When K2B3O4F(BF4)2 (P1) is calculated with DFT-PBE, the density is 2.05 g cm⁻³, the energy relative to competing phases is 18 meV atom⁻¹ and the cohesive energy is 5.57 eV per atom. We ran DFT-PBE on CrAsTe (Pca2_1) and found that its magnetic moment is 1.00 Bohr magnetons per atom. When Mn3GaN(310) (Pm-3m) is calculated with DFT-r2SCAN, the work function φ is 3.97 eV. When Na2CdGeO4 (Pmn2_1) is calculated with DFT-HSE06, the calculated bandgap is 3.76 eV. We ran r²SCAN+rVV10 on PdSe5 (P-1) and found that its density is 5.64 g cm⁻³, its energy relative to competing phases is 86 meV atom⁻¹ and its cohesive energy is 3.07 eV per atom. We ran r²SCANh on NaCuSe (P4/nmm) and found that its ΔEf is -0.78 eV per atom. We ran DFT-r2SCAN on CaLaSn (P6_3/mmc) (treated as non-magnetic) and found that its density is 5.23 g cm⁻³, its cohesive energy is 3.78 eV per atom and its total density of states (TDOS) at EF is 0.77 per eV per atom. When Sc2ZrO4S (P6_3/mmc) is calculated with DFT-PBE, the bulk modulus is 162 GPa. We ran DFT-r2SCAN on RbCaIn2P3 (P4_2/mmc) and found that its density is 3.52 g cm⁻³, its energy relative to competing phases is 147 meV atom⁻¹ and its cohesive energy is 3.12 eV per atom. When LuMn4Al8 (I4/mmm) is calculated with DFT-r2SCAN, the energy of the FM state above the lowest magnetic order (collinear or noncollinear) is 31 meV per magnetic atom. We ran DFT-r2SCAN on LiAlVO3 (C2) and found that its energy gain of the FM state over the most stable alternative spin configuration is -335 meV per magnetic atom. We ran DFT-r2SCAN on VCoRh (I4mm) and found that its cell volume per atom is 12.7 Å3/atom. We ran r²SCAN+rVV10 on NaAuTe4 (P2/c) and found that its bulk modulus is 21 GPa. We ran DFT-r2SCAN on AuPS4 (C2/c) and found that its ΔEf is -0.21 eV per atom. When ScNi4Rh (F-43m) is calculated with DFT-PBEsol, the cell volume per atom is 12.3 Å3/atom. When AgIO3 (C2) is calculated with DFT-PBEsol, the density is 5.65 g cm⁻³. When AgIO3 (orthorhombic, Pca21) is measured, the density is 5.89 g/cm³. We ran DFT-HSE06 on β-BiI (C2/m) and found that its calculated bandgap is 1.25 eV. Experiment gives it a band gap of 0.12 eV (at 316 K, by angle-resolved photoemission, on a single crystal). When vacancy-ordered double perovskite Rb2TeBr6 is calculated with DFT-PBE, the ΔEf is -1.06 eV per atom. We ran rev-vdW-DF2 on CsNaBaO2 (P-3m1) and found that its energy per unit area required to peel a layer from the bulk is 10.4 meV/Å^2. When TlTiF5 (Imma) is calculated with DFT-r2SCAN, the ΔEf is -3.24 eV per atom. When Rb2HgF4 (I4/mmm) is calculated with DFT-r2SCAN, the cell volume per atom is 20.6 Å3/atom. When TlAlCr2O8 (C2/m) is calculated with r²SCAN+rVV10, the bulk modulus is 40 GPa. When Na2LiScO2(N3)2 (Cm) is calculated with r²SCANh, the cell volume per atom is 11.4 Å3/atom. When Pr4Be3Si3B6 (Amm2) is calculated with DFT-PBE, the bulk modulus is 111 GPa. We ran PET-MAD, by classical dynamics on Li2SrSiO4 (I-42m) (element: Li, temperature: 1200, vacancies: 2) (remark: an upper limit) and found that its base-10 logarithm of the lithium tracer diffusivity D* (or its upper bound) at 1200 K and 2% vacancies on the Li sublattice, by MD using a universal MLIP is -7.19 cm²/s and its log₁₀ Li-ion conductivity (or upper bound) at 1200 K with 2% Li vacancies from MD with a universal interatomic potential is -2.68 S/cm. We ran r²SCAN+rVV10 on TlRhTeBr2 (C2/m) and found that its ΔEf is -0.68 eV per atom. When ordered Cs0.75K0.25Cl (Pm-3m) is calculated with DFT-PBE, the cell volume per atom is 42.0 Å3/atom. We ran DFT-PBE on CeRh2Al5 (Immm) and found that its ΔEf is -0.73 eV per atom. When Li3SbS4 (I-43m) is calculated with DFT-HSE06, the magnetic moment is 0.00 Bohr magnetons per atom. When CaIBr (P2_1/m) is calculated with DFT-PBE, the density is 3.14 g cm⁻³, the energy relative to competing phases is 0 meV atom⁻¹ and the cohesive energy is 3.39 eV per atom. When Ba2MnTcO6 (Fm-3m) is calculated with r²SCAN+U, the density is 6.40 g cm⁻³, the energy relative to competing phases is 27 meV atom⁻¹ and the total density of states (TDOS) at EF is 0.37 per eV per atom. We ran DFT-HSE06 on K2Ag2HfS4 (C222) and found that its calculated bandgap is 2.81 eV.